First-principles data

Task: estimate the r²SCAN+rVV10 result for Mo3TiSe4Te4 [P3m1] (remark: doubtful: it includes the strain energy of another functional's geometry).
Answer: E_f -0.6 eV atom⁻¹

Task: estimate the DFT-PBE result for Nd6Hf3Cr4Ni [P63/mmc].
Answer: E_f 0.3 eV atom⁻¹

Q: What does vdW-DF-cx give for CaBeO2 [I-42d] (remark: doubtful: it includes the strain energy of another functional's geometry)?
A: The E_f is -3.0 eV atom⁻¹.

Q: What does DFT-PBEsol give for InSe [Pnnm] (initialized in the P21/c phase)?
A: The E_f is -0.5 eV atom⁻¹.
In experiments on InSe (R3m), the formation enthalpy is -118 kJ/mol (at 298 K).

Task: estimate the TPSS result for MoWGeSi3 [Amm2] (remark: doubtful: it includes the strain energy of another functional's geometry).
Answer: E_f -0.4 eV atom⁻¹

Task: estimate the LAK result for TaNbLi2O6 [R-3] (ordered R-3 structure with 0% unlike-atom pairs) (remark: doubtful: it includes the strain energy of another functional's geometry).
Answer: E_f -2.9 eV atom⁻¹

Task: estimate the DFT-PBE result for Pb3TlCs2I9 [P-3m1].
Answer: E_f -1.0 eV atom⁻¹

Q: What does DFT-PBEsol give for Hg3Sb2 [Pn-3m]?
A: The E_f is 0.2 eV atom⁻¹.

Task: estimate the DFT-PBE result for BaCaFeNbO6 [F-43m].
Answer: E_f -2.5 eV atom⁻¹

Task: estimate the PET-OMat-S (machine-learned potential) result for AlIn4P5 [R3m].
Answer: E_f -0.3 eV atom⁻¹

Task: estimate the rVV10 result for MoWTe4 [P-6m2] (remark: doubtful).
Answer: E_f -0.1 eV atom⁻¹

Q: What does MS2 give for wurtzite SiGe [P6_3mc]?
A: The E_f is 0.1 eV atom⁻¹.

Q: What does PW91 give for HfY2GeO7 [Cm] (remark: doubtful: it includes the strain energy of another functional's geometry)?
A: The E_f is -3.2 eV atom⁻¹.

Task: estimate the DFT (r2SCAN) result for rock-salt MgO (remark: doubtful: it includes the strain energy of another functional's geometry).
Answer: E_f -3.0 eV atom⁻¹
Measurements on it find a formation enthalpy of -601.7 kJ/mol (298.15 K, coarse-grained).

Task: estimate the rev-vdW-DF2 result for Sn2Si2Ge3C [Fmm2] (remark: doubtful: it includes the strain energy of another functional's geometry).
Answer: E_f 0.2 eV atom⁻¹

Q: What does DFT (r2SCAN) give for GaSc4YN6 [Cm]?
A: The E_f is -1.8 eV atom⁻¹.

Task: estimate the MACE-MPA-0+D3(BJ) (machine-learned potential) result for 4H-ZnS [P6_3mc] (P63mc starting geometry (form 2)).
Answer: E_f -0.9 eV atom⁻¹
In experiments on ZnS (zinc blende, F-43m), the formation enthalpy is -203 kJ/mol (298 K).

Q: What does DFT-PBEsol give for cubic GaV4Se8?
A: The E_f is -0.8 eV atom⁻¹.

Task: estimate the RPBE result for CuLaO2 [P3m1] (remark: doubtful: it includes the strain energy of another functional's geometry).
Answer: E_f -1.8 eV atom⁻¹

Task: estimate the DFT-PBEsol result for Mo3C2 [P63/mmc].
Answer: E_f 0.1 eV atom⁻¹
Experiment gives Mo3C2 (phase not stated) a formation enthalpy of -0.133 eV/atom.

Q: What does PBE+U give for MoW3Gd9P [P6_3/mmc]?
A: The E_f is 0.0 eV atom⁻¹.

Q: What does DFT-PBEsol give for LiAsSe2 [Cc]?
A: The E_f is -0.6 eV atom⁻¹.

Task: estimate the DFT-PBE result for InY2N3 [C2/m] (remark: doubtful: it includes the strain energy of another functional's geometry).
Answer: E_f -1.0 eV atom⁻¹

Q: What does revTPSS give for TiZrSr2O6 [P4mm] (remark: doubtful: it includes the strain energy of another functional's geometry)?
A: The E_f is -3.2 eV atom⁻¹.

Q: What does DFT (r2SCAN) give for TaWSi4 [Cmme]?
A: The E_f is -0.3 eV atom⁻¹.

Task: estimate the DFT (LDA) result for CoMnB2 [Pmn2_1] (remark: doubtful: it includes the strain energy of another functional's geometry).
Answer: E_f -0.5 eV atom⁻¹

Q: What does DFT-PBE give for Bi2Cr2BaO [P4/mmm]?
A: The E_f is -0.6 eV atom⁻¹.

Q: What does DFT-PBEsol give for La2Sc3N5 [Immm]?
A: The E_f is -1.7 eV atom⁻¹.

Q: What does DFT (LDA) give for ReMo3S8 [P-6m2] (remark: doubtful: it includes the strain energy of another functional's geometry)?
A: The E_f is -0.9 eV atom⁻¹.

Task: estimate the MACE-MPA-0 (machine-learned potential) result for Fe4Pd [Fmmm].
Answer: E_f 0.1 eV atom⁻¹

Q: What does vdW-DF-cx give for SnHfPb2O6 [Pmm2] (remark: doubtful: it includes the strain energy of another functional's geometry)?
A: The E_f is -2.1 eV atom⁻¹.

Q: What does DFT (r2SCAN) give for NaWO3 [Pm-3m]?
A: The E_f is -2.3 eV atom⁻¹.